Calculated properties

At the r2SCAN+D4 level, F$_3$N$_3$O$_2$Zr$_4$ (P1) shows a formation energy of -3.1 eV/atom.
According to PBE, LiLaAu2 (Fm-3m) has a formation energy of -0.7 eV/atom.
At the r2SCAN level, Ca$_2$H$_7$Rh (Imm2) shows a formation energy of -0.5 eV/atom.
According to r2SCAN+rVV10, BaH2 (P4/nmm) has a formation energy of -0.6 eV/atom. In experiments on BaH2 (Pnma), the formation enthalpy is -178.7 kJ/mol (298.15 K, solution calorimetry of Ba and BaH2 in aqueous HCl).
At the r2SCAN level, SrCaAg2I6 (R-3) shows a formation energy of -1.2 eV/atom.
According to r2SCAN+rVV10, AgAs$_2$CdLa (P3m1) has a formation energy of -0.8 eV/atom.
At the r2SCAN level, NbSe (P$\bar{6}$m2) shows a formation energy of -0.7 eV/atom.
At the r2SCAN+rVV10 level, Nb2InC MAX phase (P63/mmc) shows a formation energy of -0.5 eV/atom.
At the r2SCAN level, Ca$_2$FP (R$\bar{3}$m) shows a formation energy of -2.2 eV/atom.
At the r2SCANh level, Cs$_2$K$_2$Nb$_4$S$_{11}$ (C2) shows a formation energy of -1.4 eV/atom.
According to rev-vdW-DF2, Cl$_2$Ge (C2/c) has a formation energy of -0.9 eV/atom.
According to r2SCAN, AgHg$_4$ (Im$\bar{3}$m) has a formation energy of 0.1 eV/atom.
At the r2SCAN+rVV10 level, CaHITe (Pmn2$_1$) shows a formation energy of -1.1 eV/atom.
According to r2SCAN, LiScSi (P$\bar{6}$2m) has a formation energy of -0.6 eV/atom.
According to r2SCAN, B$_2$CLuNi$_2$ (I4/mmm) has a formation energy of -0.6 eV/atom.
At the r2SCAN+rVV10 level, Cu$_4$RbS$_3$ (Cmcm) shows a formation energy of -0.5 eV/atom.
According to PBE, GaHZr$_3$ (Pm$\bar{3}$m) has a formation energy of -0.4 eV/atom.
According to r2SCAN, LiBiF6 (R-3) has a formation energy of -2.3 eV/atom.
At the r2SCAN level, CoP$_2$ (Pa$\bar{3}$) shows a formation energy of -0.3 eV/atom.
According to r2SCAN, LiMgPt$_2$Sb$_2$ (R3m) has a formation energy of -0.7 eV/atom.
At the r2SCAN+rVV10 level, HfTe (P4/nmm) shows a formation energy of -0.8 eV/atom.
According to r2SCAN+rVV10, Cl$_6$CoK$_2$Li (P$\bar{3}$m1) has a formation energy of -1.7 eV/atom.
At the r2SCAN level, BMoRe$_2$ (Cmcm) shows a formation energy of -0.3 eV/atom.
At the r2SCAN+rVV10 level, Ga$_2$H$_4$N$_2$Te$_{11}$ (P1) shows a formation energy of -0.2 eV/atom.
According to r2SCAN, CrLi$_2$O$_4$ (Cmcm) has a formation energy of -2.1 eV/atom. In the lab, CrLi2O4 (R-3) shows a formation enthalpy of -331.9 kcal/mol (298 K).
According to r2SCAN, GeSc$_2$Si$_2$ (Pmmn) has a formation energy of -0.7 eV/atom.
According to rev-vdW-DF2, matlockite-type BrFPb has a formation energy of -1.7 eV/atom.
At the r2SCAN+D3 level, Br$_4$CaMg$_2$Te (P$\bar{3}$m1) shows a formation energy of -1.7 eV/atom.
According to r2SCAN, Br$_2$F$_2$InRb (P4/mmm) has a formation energy of -2.1 eV/atom.
At the r2SCAN level, HRuSiY (P4/nmm) shows a formation energy of -0.8 eV/atom.
At the r2SCAN level, LuCoSi (Pnma) shows a formation energy of -0.7 eV/atom.
At the r2SCAN level, Al$_2$Au$_2$Th (I4/mmm) shows a formation energy of -0.7 eV/atom.